Calculations on SnIn2S (I-42d) with r2SCAN (remark: without LO-TO splitting) yield a highest optical phonon frequency at Γ of 224 cm⁻¹.
Calculations on MgHg3SeTe2S (Pm) with r2SCAN (remark: without LO-TO splitting) yield a highest optical phonon frequency at Γ of 339 cm⁻¹.
With PBEsol, we obtain for Sn11C (P3m1) (remark: without LO-TO splitting) a highest optical phonon frequency at Γ of 500 cm⁻¹.
With PBE0-1/3, we obtain for KBr2 (C2/m) (+4.5% equibiaxial strain in (100)) (remark: without LO-TO splitting) a highest optical phonon frequency at Γ of 196 cm⁻¹.
Calculations on Sn2Co (I4/mcm) with PBEsol (remark: without LO-TO splitting) yield a highest optical phonon frequency at Γ of 230 cm⁻¹.
With PBEsol, we obtain for PbHgLi2O4 (I-42m) (remark: without LO-TO splitting) a highest optical phonon frequency at Γ of 531 cm⁻¹.
With MACE-MPA-0 (machine-learned potential), we obtain for CdCuAgSiS4 (I-4) (remark: without LO-TO splitting) a highest optical phonon frequency at Γ of 459 cm⁻¹.
With r2SCAN+D3(BJ), we obtain for CuCN (P6mm) (remark: without LO-TO splitting) a highest optical phonon frequency at Γ of 2291 cm⁻¹.
With r2SCAN, we obtain for ordered Mg0.2Zn0.8S (I-4) (in the unit cell of MgZn4Se5) (remark: without LO-TO splitting) a highest optical phonon frequency at Γ of 282 cm⁻¹.
With PBEsol, we obtain for 15R-ZnS (+4.5% equibiaxial strain in (0001)) (remark: without LO-TO splitting) a highest optical phonon frequency at Γ of 324 cm⁻¹. When unstrained ZnS (F-43m) is measured, the highest zone-centre phonon is 277.5 cm⁻¹ (16 K, Raman scattering).
Calculations on InAlGaB2N5 (Cm) (ε_biax = -2.4% in the (001) plane, all other strains zero) with PBEsol (remark: without LO-TO splitting) yield a highest optical phonon frequency at Γ of 1051 cm⁻¹.
With PBEsol, we obtain for ZrBaO3 (I4/mcm) (-3% equibiaxial strain in (001)) (remark: without LO-TO splitting) a highest optical phonon frequency at Γ of 821 cm⁻¹. Experiment gives unstrained ZrBaO3 (cubic perovskite, Pm-3m) a highest zone-centre phonon of 520 cm⁻¹ (ceramic, IR spectroscopy).